Calculated properties

LaB6 [Pm-3m], -1.5% uniaxial strain along [001] | DFT-r2SCAN | DOS near EF (about ±0.2 eV): 0.121 states/eV per atom | E_strain: 3.697 meV/atom | σ (uniaxial, tension positive): -7.632 GPa
Al₆P₂As₃Sb [No. 8] | r2SCAN+D3(BJ) (remark: doubtful) | mh* (harmonic average over directions): 0.309 m_e
barium zirconium sulfide [No. 194] | SevenNet-0 (machine-learned potential) | volume: 26.0 Å³ per atom
tetragonal WO3 [P4/ncc], +3% biaxial strain in the (100) plane, other dimensions held | DFT-PBE (remark: doubtful) | effective mass of electrons: 0.26 m_e [experiment: unstrained WO3 (P21/c): electron mass 0.9 m_e (298 K, approximate value)]
Cd₂Ge₂N₃Br₃ [No. 146], constrained to the Cd₂Ge₂N₃Cl₃ lattice | DFT-r2SCAN | ⟨dNN⟩: 2.146 Å | average distance from the Br site to its 2 nearest neighbors: 2.566 Å
α-PbO2-type GeO2 [Pbcn] | DFT-PBEsol (remark: doubtful: it includes the strain energy of another functional's geometry) | ΔHf: -1.73 eV atom⁻¹ [experiment: GeO2 (phase not stated): formation enthalpy -580 kJ/mol, or -2.004 eV/atom (298 K)]
GaAlAsSb [No. 156] | DFT-PBE (remark: doubtful: the gap is so narrow that the bands may be crossed or inverted) | calculated band gap: 0.11 eV
Nb₂Se₂STe, two-dimensional structure, +2% in-plane uniaxial strain perpendicular to the shortest lattice vector | DFT-PBEsol (remark: doubtful) | vacuum work function: 5.30 eV
scandium aluminate [No. 15], under 4 GPa | DFT-PBE | effective mass of electrons: 2.29 m_e
TiNiCuGa [No. 99] | DFT-PBE | DOS near EF (about ±0.2 eV): 0.526 states/eV per atom | average Fermi velocity: 3.573 10⁵ m/s
MgPbO₂, two-dimensional structure | DFT-PBEsol (remark: doubtful) | ionization energy: 4.39 eV
HfAg₅Sn₂ [No. 25] | DFT-r2SCAN | ΔHf: 0.03 eV atom⁻¹
Mn₂Nb₂VO₈ [No. 15] | PBE+U | a: 19.41 Å | unit-cell edge length b: 6.163 Å | unit-cell edge length c: 5.317 Å | interaxial angle β in the conventional cell: 90.20 °
CdI2, sheet | DFT-r2SCAN | ⟨dNN⟩: 3.013 Å | thickness between the outermost atoms: 3.438 Å | a: 4.287 Å | average distance from the Cd site to its 6 nearest neighbors: 3.013 Å
ordered Ge₀.₇₅Si₀.₂₅O₂ [No. 148], +0.8% [1-100] uniaxial strain | PBE+D3(BJ) (remark: doubtful) | mh* (harmonic average over directions): 0.905 m_e
potassium aurate [No. 164], constrained to the AgAuO₂ lattice | DFT-PBE | DOS near EF (about ±0.2 eV): 0.632 states/eV per atom | average Fermi velocity: 2.221 10⁵ m/s
hafnium nitride [No. 194] | DFT-PBE | volume: 12.0 Å³ per atom [experiment: HfN (Fm-3m): volume 11.53 Å³/atom (diffraction)]
Pb₃ZrTi₂O₉ [No. 25], biaxial ε∥ = +1%, (001) plane | HSEsol | calculated direct band gap: 3.531 eV
Ag3Cu3Sn2 [Pm], -1% uniaxial strain along [001] | DFT-r2SCAN | a: 4.889 Å | unit-cell edge length b: 4.553 Å | unit-cell edge length c: 5.927 Å | ρ: 9.460 g cm⁻³ | ⟨dNN⟩: 2.740 Å | smallest first-neighbour distance of tin: 2.706 Å
wurtzite BeSe [P63mc] | DFT-PBEsol | volume: 16.9 Å³ per atom
WMo3Te8 [P-6m2] | DFT (LDA) | volume: 24.2 Å³ per atom
Ba2ZnN2 [I4/mmm] | DFT-PBE | volume: 22.9 Å³ per atom [experiment: volume 22.51 Å³/atom (diffraction)]
NbReB [No. 69] | SevenNet-l3i5 (machine-learned potential) | ΔHf: -0.43 eV atom⁻¹
L12 TaIr₃, +2.25% (001) biaxial strain, out-of-plane dimension fixed | vdW-DF-C09 | DOS near EF (about ±0.2 eV): 0.398 states/eV per atom | average Fermi velocity: 5.801 10⁵ m/s | E_strain: 35.57 meV/atom | mean in-plane stress σ∥ (positive = tensile): 16.17 GPa